{"formula": "Ba2ZrSnO6", "sg": "P4/mmm", "xc": "GGA-PBEsol", "volume per atom [A^3/atom]": 14.3}
{"formula": "Ta2O5 (tantalum(V) oxide)", "sg": "Cmmm", "measured": "Ta2O5 (Pmmm): volume 12.73 Å³/atom (diffraction)", "xc": "GGA-PBEsol", "volume per atom [A^3/atom]": 13.8}
{"formula": "HfO2 (hafnium dioxide)", "sg": "Pbcn", "measured": "HfO2 (P21/c): volume 11.53 Å³/atom (diffraction)", "xc": "GGA-PBEsol", "volume per atom [A^3/atom]": 12.0}
{"formula": "InAl2N3", "sg": "Cmc21", "xc": "r²SCAN", "volume per atom [A^3/atom]": 11.9}